sodium trititanate [P2₁/m] was studied in DFT (PBEsol), where its atomic volume equals 12 Å3/atom. Experimentally, it has a volume of 12.16 Å³/atom (diffraction).

AgVO2(IO3)2 [Pccn] was studied in revPBE (remark: it relaxed far from the starting structure), where its atomic volume equals 18 Å3/atom.

LiH [Fm-3m] was studied in vdW-DF2, where its theoretical smallest direct gap equals 3.75 eV.

Within CAM-B3LYP, orpiment (As2S3) [P21/c] (on the r2SCAN+rVV10 structure) is found to have a theoretical VBM–CBM gap of 5.5 eV. Experimentally, it has a band gap of 2.5 eV (monoclinic).

CuAlTe2 [I-42d] was studied in r2SCAN+D4, where its length of lattice vector a equals 6.017 Å and its lattice constant c equals 11.957 Å. In the lab, it shows a = 5.96, c = 11.77 Å (chalcopyrite, 298 K).

matlockite-type bismuth oxychloride was studied in r2SCAN0, where its formation energy equals -1.3 eV per atom. Measurements on BiOCl (P4/nmm) find a formation enthalpy of -87.3 kcal/mol (298 K).

orthorhombic yttrium fluoride [Pnma] was studied in rev-vdW-DF2, where its atomic volume equals 12 Å3/atom. When YF3 (Pnma) is measured, the volume is 11.96 Å³/atom (diffraction).

Ba₂InSbSe₅ [Cmc2₁] was studied in DFT (PBEsol), where its formation energy equals -1.2 eV per atom.

B1 chromium nitride was studied in DFT-LDA (remark: without LO-TO splitting), where its highest phonon wavenumber at q = 0 (without LO–TO splitting) equals 322 1/cm. When CrN (Fm-3m) is measured, the highest zone-centre phonon is 403 cm⁻¹ (film, 300 K, far-infrared ellipsometry).

BaMnF4 [Cmc21] was studied in r2SCAN0, where its atomic volume equals 16 Å3/atom. Experiment gives it a volume of 16.13 Å³/atom (296 K, diffraction).

double perovskite lanthanum magnesium titanate was studied in r2SCANh, where its high-frequency relative permittivity equals 4.56.

strontium hafnate [Pnma] was studied in r2SCANh, where its theoretical smallest direct gap equals 5.67 eV. Experimentally, SrHfO3 (Pnma) has a band gap of 6.1 eV (film, spectroscopic ellipsometry).

Within G0W0 and the Bethe-Salpeter equation, for the lowest exciton, which may be dark or indirect, antifluorite potassium telluride (r2SCAN+rVV10 optimized structure) is found to have a theoretical optical energy gap of 3.52 eV.

Within MACE-MPA-0 (a learned potential that was trained on PBE), at its own relaxed structure and not DFT's, cadmium chloride [R-3m] is found to have a formation energy of -1.1 eV per atom. When it is measured, the formation enthalpy is -391.5 kJ/mol (298 K).

TbVO4 [I41/amd] was studied in PBE0, where its K_0 equals 139 GPa. Measurements on TbVO4 (I41/amd) find a bulk modulus of 122 GPa (zircon, powder, 300 K, high-pressure synchrotron XRD).

Within revTPSS, NdPO4 [P21/c] is found to have a c33 of 188 GPa, a c44 of 53.6 GPa and a c66 of 53.0 GPa.

Within r2SCAN+rVV10, Mo2N [I41/amd] is found to have a formation energy of -0.4 eV per atom. When it is measured, the formation enthalpy is -69.61 kJ/mol (powder, 298 K, combustion calorimetry).

magnesium antimonide [P-3m1] was studied in optB86b-vdW, where its length of lattice vector a equals 4.565 Å and its lattice constant c equals 7.238 Å. Experiment gives it a = 4.582, c = 7.243 Å (La2O3 type, alpha form).

Within optB88-vdW, CuSO4·5H2O [P-1] is found to have an atomic volume of 9 Å3/atom. Experimentally, CuSO4·5H2O (P-1) has a volume of 8.55 Å³/atom (295 K, diffraction).

chalcopyrite copper gallium telluride was studied in revPBE, where its isotropic shear modulus equals 23.7 GPa, its Young's modulus of a randomly oriented polycrystal equals 60.1 GPa, its ν_iso equals 0.267, its c11 equals 63.9 GPa, its c12 equals 32.8 GPa and its c13 equals 32.5 GPa. In experiments on CuGaTe2 (I-42d), the Young's modulus is 60.4 GPa (chalcopyrite, ultrasound).

Within r2SCAN with independent particles and r2SCAN's gap, at 589 nm, cubic scandium fluoride (r²SCAN-relaxed geometry) is found to have a refraction index of 1.48 and a birefringence of 0.000. In experiments on it, the refractive index is 1.4 (single crystal, refractometry at 589 nm).

Within PBE+D3, cuprous chromite [R-3m] is found to have a length of lattice vector a of 2.927 Å and a lattice constant c of 17.340 Å. In experiments on CuCrO2 (R-3m), a = 2.977, c = 17.111 Å (delafossite).

V5Ge3 [I4/mcm] was studied in PBE0, where its spin moment of vanadium equals 1.87 μB.

kosmochlor (NaCrSi₂O₆) was studied in DFT (PBEsol), where its K_0 equals 123 GPa. In experiments on it, the bulk modulus is 127.5 GPa (single crystal, single-crystal X-ray P-V data to 9.28 GPa).